NaSbSe₂ (space group R-3m, No. 166) by DFT-PBEsol -> mean atomic volume 25 Å³ per atom
Rh₂ZnAl (space group Fm-3m, No. 225), ε_[001] = +2%, uniaxial by SOGGA11 -> mean atomic volume 14 Å³ per atom
Rb₂NaLi₃H₆ (space group C2, No. 5) by r²SCAN+D3(BJ) -> mean atomic volume 14 Å³ per atom
CaRuAl₂ (space group P4/mmm, No. 123) by optB88-vdW -> mean atomic volume 18 Å³ per atom
δ-Sb₂Te, ε_[1-100] = +0.8%, uniaxial by DFT (LDA) -> mean atomic volume 30 Å³ per atom
BaSi₂ (space group P6/mmm, No. 191), biaxially strained by -1% in the (11-20) plane by DFT (r2SCAN) -> mean atomic volume 25 Å³ per atom [experimental value: unstrained BaSi2 (P6/mmm): volume 26.87 Å³/atom (diffraction)]
Rb₂CsTeH (space group P4/mmm, No. 123) by hybrid DFT (HSE06) -> mean atomic volume 38 Å³ per atom
ZnAlPO (space group Pca2₁, No. 29) by DFT (r2SCAN) -> mean atomic volume 16 Å³ per atom
TaWSe2Te2 (space group P3m1), -1% biaxial strain in the (0001) plane by rVV10 -> mean atomic volume 24 Å³ per atom
CoNiFe (space group Imm2, No. 44) by MACE-MPA-0 (machine-learned potential) -> mean atomic volume 11 Å³ per atom
CsLiS (space group P-6m2) by DFT (r2SCAN) -> mean atomic volume 28 Å³ per atom
MgHg₂Zn₃Te₆ (space group P3m1, No. 156), ε_[0001] = -1.2%, uniaxial by BLYP+U -> mean atomic volume 35 Å³ per atom
Ti₃C₂Ta (space group P6₃/mmc, No. 194) by SCAN+rVV10 -> mean atomic volume 13 Å³ per atom
Ba2ZnCdSn2 (space group C2/m) by DFT-PBEsol -> mean atomic volume 32 Å³ per atom
MgAt2 (space group P42/nmc) by DFT (LDA) -> mean atomic volume 41 Å³ per atom
RbK₂LaBr₆ (space group R3, No. 146), biaxially strained by -0.5% in the (0001) plane by N12 -> mean atomic volume 42 Å³ per atom
Sc₂Co₅IrB₄ (space group Cmmm, No. 65) by HSE03 -> mean atomic volume 10 Å³ per atom
Ca₂AuAg (space group P4/mmm, No. 123) by OFR2 -> mean atomic volume 23 Å³ per atom
SiS₂ (space group Pna2₁, No. 33), biaxially strained by +1.5% in the (001) plane by HISS -> mean atomic volume 22 Å³ per atom [experimental value: unstrained SiS2 (I-42d): volume 21.34 Å³/atom (diffraction)]
ScAlO₃ perovskite by N12 -> mean atomic volume 9 Å³ per atom [experimental value: volume 9.30 Å³/atom (293 K, diffraction)]
TiNb₅ (space group Cmmm, No. 65), at 2.5 gigapascals by hybrid DFT (HSE06) -> mean atomic volume 17 Å³ per atom
BaMg2O3 (space group Immm), at 2 GPa by rigid-ion Morse (force field) -> mean atomic volume 13 Å³ per atom
Cs₃ClBr₂ (space group P-3m1, No. 164) by DFT (r2SCAN) -> mean atomic volume 47 Å³ per atom
Zr₃S₃SeTe₂ (space group Cm, No. 8), biaxially strained by +3% in the (001) plane by r²SCAN+D3(BJ) -> mean atomic volume 27 Å³ per atom
ScPt₂In (space group P4/mmm, No. 123) by SOGGA -> mean atomic volume 17 Å³ per atom
GaSb₃STe₅ (space group R3m, No. 160), at 2 gigapascals by r²SCAN+rVV10 -> mean atomic volume 28 Å³ per atom
NaScSe₂ (space group P-3m1, No. 164) by PET-OMat-S (machine-learned potential) -> mean atomic volume 24 Å³ per atom
InAl4PAs4 (space group Cm) by DFT (r2SCAN) -> mean atomic volume 23 Å³ per atom
KTlSeS (space group Ima2, No. 46), ε_[010] = +2.25%, uniaxial by DFT (r2SCAN) -> mean atomic volume 28 Å³ per atom
beta-MoSi2 (space group P6222), -1.2% biaxial strain in the (10-10) plane by BEEF-vdW -> mean atomic volume 13 Å³ per atom [experimental value: unstrained MoSi2 (I4/mmm): volume 13.42 Å³/atom (diffraction)]
CoRh7 (space group Fm-3m) by DFT (LDA) (remark: not the ground state; doubtful) -> mean atomic volume 13 Å³ per atom
Mg₅ZnO₆ (space group P-6m2, No. 187), biaxially strained by +2% in the (11-20) plane by rigid-ion Morse (force field) -> mean atomic volume 11 Å³ per atom